DFT results

With MACE-MPA-0 (machine-learned potential), we obtain for Ba2CaHf3O9 [Cmmm] (remark: without LO-TO splitting) a highest optical phonon frequency at Γ of 791 cm^-1. In experiments on InGaP2 (alloy, F-43m), the highest zone-centre phonon is 372 cm⁻¹ (infrared transmission). Calculations on CuPt-ordered InGaP2 [R3m] with GFN1-xTB (tight binding) (remark: without LO-TO splitting) yield a highest optical phonon frequency at Γ of 343 cm^-1. With DFT-r2SCAN, we obtain for HfSi4C5 [I-4] (remark: without LO-TO splitting) a highest optical phonon frequency at Γ of 814 cm^-1. With MACE-MPA-0 (machine-learned potential), we obtain for Ga2NP [P-4m2] (remark: without LO-TO splitting) a highest optical phonon frequency at Γ of 356 cm^-1.